monoclinic zirconium dioxide / PBE / calculated band gap: 3.48 eV [observed: band gap = 5.5 eV]
Ge4SSe3 [#6] / GLLB-SC / hole mass (harmonic mean over directions): 0.642 m_e
anatase-type SnO2 [I41/amd] / MACE-MPA-0 (machine-learned potential) / volume: 14.1 Å³ per atom [observed: SnO2 (P42/mnm): volume = 11.91 Å³/atom (diffraction)]
zinc silicon nitride [#160] / PBE+D4 / lowest optical phonon at the zone centre (negative if imaginary): 164.1 cm⁻¹